Calculated properties

crystal & symmetry & case & functional & remark & result & expt. \\
\hline
orthorhombic Cs$_{5}$Nb$_{2}$S$_{4}$Cl$_{9}$ & Immm, No. 71 & Mo atom occupying a Nb lattice site, 1 in 4 & MN15 & - & theoretical widest gap near the Fermi level 3.240 eV; theoretical gap between filled and empty levels 3.240 eV; net spin moment of the cell 1 μB; largest spin moment on one atom 0.984 μB & - \\
Mg2GeSi2O8 & C2/m & (001) surface, 7.6 Å film & DFT-PBEsol & - & theoretical band gap 2.31 eV & - \\
monoclinic ZrS$_{2}$Br$_{2}$ & C2/m, No. 12 & 2D sheet, 1 layer & HISS & - & ionization energy 7.17 eV & - \\
triclinic NaAgCl$_{6}$ & P$\bar{1}$, No. 2 & neutral Cl vacancy (3-fold site), 32-atom cell, from the pure elements & BEEF-vdW & doubtful: it includes the strain energy of another functional's geometry & formation energy 0.65 eV & - \\
monoclinic tin(II) iodide (SnI$_{2}$) & C2/m, No. 12 & S atom occupying an I lattice site (site 2 of 3), 1 in 18 & DFT-HSE06 & doubtful: the moment doesn't fit the electron count, so bands are partly filled on this k-mesh & theoretical widest gap near the Fermi level 1.829 eV; theoretical gap between filled and empty levels 0.000 eV; net spin moment of the cell 0.750 μB; largest spin moment on one atom 0.125 μB & undoped SnI2 (C2/m): band gap = 2.4 eV \\
tetragonal Hf$_{5}$MnRh$_{4}$ (110) surface & P4/mmm, No. 123 & 9.0 Å film & DFT (LDA) & - & work function 3.96 eV & - \\
gamma-iron & - & Sb at a substitutional site, 1 in 27 & MS-PBEl & doubtful: it includes the strain energy of another functional's geometry & substitution energy -0.05 eV & - \\
tetragonal CoNi$_{4}$Cu & P4/mmm, No. 123 & - & DFT-HSE06 & doubtful: the cells may be in different spin or electronic states, so their differences needn't come from the stated change & magnetic moment 0.79 μB per atom & - \\
InGaN2 & Amm2 & neutral Ga vacancy (site 2 of 2), 32-atom cell & TASK & - & theoretical widest gap near the Fermi level 0.456 eV; theoretical gap between filled and empty levels 0.456 eV & In0.5Ga0.5N (alloy, wurtzite, P63mc): band gap = 1.75 eV (film, 295 K, optical absorption) \\
trigonal YScIr & P31m, No. 157 & - & DFT-r2SCAN & - & lattice constant a 7.131 Å; lattice constant c 4.446 Å & - \\
trigonal ZrSnPtSe$_{6}$ & P3m1, No. 156 & Ga atom occupying a Pt lattice site, 1 in 4 & r2SCAN+D3(BJ) & - & lattice constant a 3.779 Å; lattice constant c 17.54 Å; mean distance from the doped site to its 6 nearest neighbours 2.597 Å; change in volume per atom -0.857 % & - \\
MgP2 & Pna21 & - & GLLB-SC & - & electron effective mass 0.52 electron masses & - \\
rhombohedral Na$_{2}$PbMnCl$_{6}$ & R3, No. 146 & Sb atom occupying a Mn lattice site, 1 in 4 & DFT-PBEsol & - & net spin moment of the cell 16 μB; largest spin moment on one atom 4.427 μB & - \\
1T-silicon ditelluride & P$\bar{3}$m1, No. 164 & Se atom occupying a Si lattice site, 5.56% Se & DFT (LDA) & doubtful: the k-mesh, or the interpolation on it, may be too coarse & density of states within about 0.4 eV of the Fermi level 0.440 states/eV per atom & - \\
monoclinic aluminum niobate (AlNbO$_{4}$) & P2, No. 3 & - & MACE-MPA-0 (machine-learned potential) & - & formation energy -2.83 eV per atom & - \\
monoclinic CaNi$_{2}$In$_{2}$ & C2/m, No. 12 & - & MACE-MPA-0 (machine-learned potential) & - & formation energy -0.27 eV per atom & - \\
tetragonal Rh$_{2}$Pt (100) surface & I4/mmm, No. 139 & 4.1 Å film & DFT-r2SCAN & - & density of states within about 0.2 eV of the Fermi level 1.875 states/eV per atom & - \\
hexagonal Ca$_{3}$NiAl$_{3}$Si$_{2}$ & P$\bar{6}$2m, No. 189 & - & DFT-HSE06 & doubtful & density of states within about 0.2 eV of the Fermi level 0.345 states/eV per atom & - \\
rhombohedral IGZO (InGaZnO$_{4}$) & R3m, No. 160 & Ir atom occupying a Ga lattice site, 1 in 4 & PBEsol+U & - & net spin moment of the cell 2.031 μB & - \\
PtCuZn3Sn2 & P63/mmc & neutral Zn-on-Sn antisite, 42-atom cell & DFT-r2SCAN & - & mean outward shift of the defect site's first shell of neighbours -0.086 Å; largest shift of a host atom 0.187 Å & - \\
galena (PbS) & Fm-3m & I substituting for S, 1 in 16 & DFT-r2SCAN & - & lattice constant a 6.026 Å; mean distance from the doped site to its 6 nearest neighbours 3.228 Å; change in volume per atom 2.642 % & - \\
hexagonal LaAuSi & P6$_{3}$/mmc, No. 194 & - & r2SCAN+SOC & - & formation energy -0.97 eV per atom & - \\
W5Ir4Ni & P4/mmm & - & SevenNet-l3i5 (machine-learned potential) & - & volume 14.8 Å³ per atom & - \\
WMo2S3Te3 & Cm & sheet, 1 layer & HISS & - & theoretical band gap 1.64 eV & - \\
monoclinic BeCdHgTe$_{3}$ & Cm, No. 8 & - & DFT-PBEsol & - & transverse speed of sound in a polycrystal 1.717 km/s; elastic Debye temperature 185.0 K & - \\
monoclinic InCoTiS$_{3}$ & P2$_{1}$/m, No. 11 & neutral Co vacancy, 36-atom cell & DFT-HSE06 & doubtful: the average over energy may be far from the value at the Fermi level itself, and can even change the other way & density of states within about 0.4 eV of the Fermi level 0.076 states/eV per atom; spin polarisation near the Fermi level -75.09 % & - \\
tetragonal Mg$_{2}$Pt (101) surface & I4/mcm, No. 140 & 10.5 Å film & DFT-r2SCAN & - & surface energy 1.23 J/m² & - \\
tetragonal V$_{2}$In & I4/mmm, No. 139 & - & TM & - & volume 15.7 Å³ per atom & - \\
tetragonal CaMgF$_{4}$ & I4$_{1}$md, No. 109 & - & DFT-HSE06 & - & density 2.891 g/cm³; mean distance to the nearest neighbour 2.028 Å; lattice constant a 6.970 Å; lattice constant c 6.639 Å; mean distance from Mg to its 6 nearest neighbours 2.042 Å; mean distance from Ca to its 6 nearest neighbours 2.239 Å & - \\
triclinic Hf$_{2}$Zr$_{4}$S$_{3}$ & P$\bar{1}$, No. 2 & - & DFT-PBEsol & - & longitudinal speed of sound in a polycrystal 5.112 km/s; transverse speed of sound in a polycrystal 2.594 km/s; elastic Debye temperature 322.2 K & - \\
Mg2CdHgSe4 & Cm & - & DFT-r2SCAN & - & electron effective mass 0.11 electron masses & - \\
PtPdNi$_{2}$ & - & (11$\bar{2}$0) surface slab, about 8 Å thick, with Fe for the outermost Pd & DFT-HSE06 & - & magnetic moment 0.92 μB per atom & - \\